Crystal & Symmetry & Functional & Calculated band gap [eV] & measured \\
\hline
CuScS₂ & P3m1 & HSE06 with spin-orbit coupling & 1.88 & band gap = 2.05 eV (powder, diffuse reflection spectroscopy) \\
CeGaSb₂ & C222₁ & GGA-PBE & 0.00 & - \\
NaLuBr₄ & P2/c & HSE & 5.34 & - \\
MgMnP₂S₆ & C2 & r²SCAN+rVV10 & 2.00 & - \\
IrPS & Pca21 & DD-r²SCANH with spin-orbit coupling & 2.26 & - \\
HgSe & P4 & HSE & 2.52 & HgSe (F-43m): band gap = 0.0 eV (zero-gap material) \\
CuMgAlCl6 & P1 & r²SCAN+rVV10 & 2.90 & - \\
CsAgSe & Pnma & HSE & 3.03 & - \\
HfAuTl & F-43m & r²SCAN & 0.36 & - \\
Cs₃Sr₂H₇ & I4/mmm & GGA-PBE & 2.80 & - \\
NaTi2SbO6 & P4mm & r²SCAN+U & 2.41 & - \\
Mg₂MnO₃ & P2/c & HSE & 3.97 & - \\
ThTe₂ & P3̄m1 & HSE & 1.91 & - \\
MgGe₂F₆ & P2₁/c & HSE & 6.01 & - \\
Hf₅Sn₂S₁₂ & C2/m & GGA-PBE & 1.20 & - \\
NaLi₄CuN₂ & P6/mmm & HSE & 0.74 & - \\
KPaOF₄ & C2/m & r²SCAN+rVV10 & 3.76 & - \\
PdSnF8 & I4/mmm & HSE & 2.00 & - \\
Cs₄SrV₂O₈ & C2 & GGA-PBE & 3.77 & - \\
Ba₂CdBeTe₄ & I4̄2m & HSE & 1.64 & - \\
Bi₈O₉Se₃ & Imm2 & GGA-PBEsol & 0.60 & - \\
Cs₂PbO₂F₂ & I4/mmm & HSE & 0.00 & - \\
CuGaSe₂ & C222 & HSE & 1.23 & CuGaSe2 (chalcopyrite): band gap = 1.7 eV (approximate) \\
low-temperature orthorhombic La₂NiO₄ & - & r²SCAN+U & 2.48 & band gap = 4.0 eV (charge-transfer gap from optical and X-ray absorption spectra) \\
CuAu-ordered GaAlAs₂ & - & HSE & 1.88 & - \\
Sr₂ReO₅ & C2/m & r²SCAN & 0.00 & - \\
SrI2 & C2/m & HSE & 5.03 & - \\
tetragonal LiBO₂ & - & HSE & 9.21 & LiBO2 (P21/c): optical gap = 7.56 eV (vacuum-UV transmission cutoff) \\
NaCa3VN4 & P-1 & GGA-PBE & 1.64 & - \\
Fe₂O₃ & Ibca & r²SCAN+U & 2.12 & Fe2O3 (α, corundum type, R-3c): band gap = 2.1 eV \\
huntite CaMg₃(CO₃)₄ & - & HSE & 7.03 & - \\
chalcopyrite NaPN2 & I-42d & r²SCAN & 5.27 & - \\